First-principles data

| compound | symmetry | functional | remark | result | measured |
|---|---|---|---|---|---|
| MoLaRa₂O₆ | Fm3̄m | r2SCAN | - | Poisson's ratio (Hill average) 0.311; longitudinal speed of sound in a polycrystal 5.174 km/s; transverse speed of sound in a polycrystal 2.710 km/s; elastic Debye temperature 354.9 K | - |
| HfTiSi | I4/mmm | PBEsol | - | Poisson's ratio (Hill average) 0.287 | - |
| ε-FeSi-type nickel monosilicide | - | r2SCAN | - | Poisson's ratio (Hill average) 0.384; longitudinal speed of sound in a polycrystal 6.462 km/s; transverse speed of sound in a polycrystal 2.803 km/s; elastic Debye temperature 422.2 K | NiSi (Pnma): Debye temperature 497 K (single crystal, calorimetric, T^3 term of the low-temperature specific heat) |
| AlCu₂Pt | Pmm2 | PBEsol | - | Poisson's ratio (Hill average) 0.341; longitudinal speed of sound in a polycrystal 4.848 km/s; transverse speed of sound in a polycrystal 2.384 km/s; elastic Debye temperature 339.6 K | - |
| PdHfBa₂O₆ | Fm3̄m | PBEsol | - | Poisson's ratio (Hill average) 0.252; longitudinal speed of sound in a polycrystal 6.130 km/s; transverse speed of sound in a polycrystal 3.530 km/s; elastic Debye temperature 492.5 K | - |
| V₂Ta Laves phase | Fd3̄m | PBEsol | - | Poisson's ratio (Hill average) 0.411; longitudinal speed of sound in a polycrystal 4.985 km/s; transverse speed of sound in a polycrystal 1.939 km/s; elastic Debye temperature 267.7 K | Poisson's ratio 0.375 (300 K, resonant ultrasound spectroscopy), Debye temperature 295 K (polycrystal, from elastic constants, resonant ultrasound spectroscopy) |
| Co₄ScMg | F4̄3m | PET-OMat-S (machine-learned potential) | - | Poisson's ratio (Hill average) 0.341; longitudinal speed of sound in a polycrystal 5.324 km/s; transverse speed of sound in a polycrystal 2.619 km/s; elastic Debye temperature 367.9 K | - |
| Ir₇Ta | Fm3̄m | HSEsol | - | Poisson's ratio (Hill average) 0.227; longitudinal speed of sound in a polycrystal 5.783 km/s; transverse speed of sound in a polycrystal 3.435 km/s; elastic Debye temperature 469.0 K | - |
| AuNi₄Hf | F4̄3m | HSE06 | - | Poisson's ratio (Hill average) 0.297; longitudinal speed of sound in a polycrystal 5.006 km/s; transverse speed of sound in a polycrystal 2.690 km/s; elastic Debye temperature 381.8 K | - |
| VCsP₂ | Fd3̄m | PBEsol | - | Poisson's ratio (Hill average) 0.469 | - |
| vacancy-ordered double perovskite RuCs₂Br₆ | - | PBEsol | - | Poisson's ratio (Hill average) 0.278; longitudinal speed of sound in a polycrystal 2.047 km/s; transverse speed of sound in a polycrystal 1.135 km/s; elastic Debye temperature 118.0 K | - |
| AlPd₂Mg | Fm3̄m | PBEsol | - | Poisson's ratio (Hill average) 0.360; longitudinal speed of sound in a polycrystal 5.117 km/s; transverse speed of sound in a polycrystal 2.392 km/s; elastic Debye temperature 327.6 K | - |
| GaRb₃H₆ | Fm3̄m | PBEsol | - | Poisson's ratio (Hill average) 0.369; longitudinal speed of sound in a polycrystal 3.047 km/s; transverse speed of sound in a polycrystal 1.387 km/s; elastic Debye temperature 182.0 K | - |
| PtRu₂Sc₃ | P4/mmm | PBEsol | - | Poisson's ratio (Hill average) 0.316; longitudinal speed of sound in a polycrystal 5.218 km/s; transverse speed of sound in a polycrystal 2.709 km/s; elastic Debye temperature 356.3 K | - |
| HfS₂ (hafnium disulphide) | Fd3̄m | PBEsol | - | Poisson's ratio (Hill average) 0.222; longitudinal speed of sound in a polycrystal 3.804 km/s; transverse speed of sound in a polycrystal 2.275 km/s; elastic Debye temperature 267.2 K | - |
| CuPtBa₂ | Amm2 | PBEsol | - | Poisson's ratio (Hill average) 0.299; longitudinal speed of sound in a polycrystal 2.632 km/s; transverse speed of sound in a polycrystal 1.410 km/s; elastic Debye temperature 152.5 K | - |
| Pd2In | Fd-3m | PBEsol | - | Poisson's ratio (Hill average) 0.425; longitudinal speed of sound in a polycrystal 3.963 km/s; transverse speed of sound in a polycrystal 1.431 km/s; elastic Debye temperature 187.3 K | - |
| AuNiRuV | Pmmm | PBEsol | - | Poisson's ratio (Hill average) 0.295; longitudinal speed of sound in a polycrystal 5.605 km/s; transverse speed of sound in a polycrystal 3.021 km/s; elastic Debye temperature 424.3 K | - |
| Ca2FeH6 | Fm-3m | PBEsol | - | Poisson's ratio (Hill average) 0.205; longitudinal speed of sound in a polycrystal 6.684 km/s; transverse speed of sound in a polycrystal 4.073 km/s; elastic Debye temperature 638.0 K | - |
| antifluorite sodium selenide | Fm3̄m | PET-OMAD-S (machine-learned potential) | - | Poisson's ratio (Hill average) 0.252; longitudinal speed of sound in a polycrystal 3.963 km/s; transverse speed of sound in a polycrystal 2.282 km/s; elastic Debye temperature 254.7 K | - |
| Cu₄IrTa | F4̄3m | PBEsol | - | Poisson's ratio (Hill average) 0.314; longitudinal speed of sound in a polycrystal 5.162 km/s; transverse speed of sound in a polycrystal 2.689 km/s; elastic Debye temperature 386.8 K | - |
| V₂NbN | C2/m | PBEsol | - | Poisson's ratio (Hill average) 0.305; longitudinal speed of sound in a polycrystal 7.289 km/s; transverse speed of sound in a polycrystal 3.859 km/s; elastic Debye temperature 558.5 K | - |
| AlNb₃C | Pm3̄m | LDA | - | Poisson's ratio (Hill average) 0.433; longitudinal speed of sound in a polycrystal 6.027 km/s; transverse speed of sound in a polycrystal 2.065 km/s; elastic Debye temperature 280.9 K | - |
| FeScBa₂O₆ | Fm3̄m | LC-ωPBE | not the ground state | Poisson's ratio (Hill average) 0.237; longitudinal speed of sound in a polycrystal 7.117 km/s; transverse speed of sound in a polycrystal 4.177 km/s; elastic Debye temperature 594.3 K | - |